DFT results

| Crystal | Symmetry | Case | Theory | Remark | Result | experiment |
|---|---|---|---|---|---|---|
| wurtzite-stannite copper cadmium germanium sulfide | - | - | B3LYP | - | volume 21.2 Å³ per atom | volume = 19.85 Å³/atom (diffraction) |
| Cd<sub>12</sub>Ge<sub>17</sub>B<sub>8</sub>O<sub>58</sub> | P-4, No. 81 | - | rev-vdW-DF2 | - | calculated band gap 1.93 eV | Cd12Ge17B8O58 (phase not stated): band gap = 4.27 eV (powder) |
| alpha-NaFeO2-type KBiSe<sub>2</sub> | - | - | DFT-PBEsol | - | lattice constant a 4.237 Å; lattice constant c 22.875 Å | a = 4.264, c = 23.029 Å (298 K, diffraction) |
| beta-FeSe | P4/nmm | - | r2SCAN+D3 | - | volume 21.1 Å³ per atom | volume = 19.66 Å³/atom (295 K, diffraction) |
| anosovite-type tritantalum pentanitride | - | based on the r2SCAN crystal structure | r2SCAN with independent particles and HSE06's gap, where absorption reaches 1 per μm | by direct transitions alone, 0.22 eV above the indirect gap | calculated optical gap 2.48 eV | - |
| GaSb (gallium(III) antimonide) | - | - | DFT-HSE06 | - | electronic permittivity 14.1 | electronic permittivity = 14.4 (optical dielectric constant) |
| CaAlSiN3 | Cc | - | HSE06+D3 | - | calculated band gap 4.76 eV | CaAlSiN3 (alloy, Cmc21): band gap = 5.0 eV |
| delta-aluminium oxide hydroxide | Pmn2<sub>1</sub>, No. 31 | - | optB86b-vdW | - | elastic constant C33 350 GPa; elastic constant C44 170 GPa; elastic constant C66 126 GPa | - |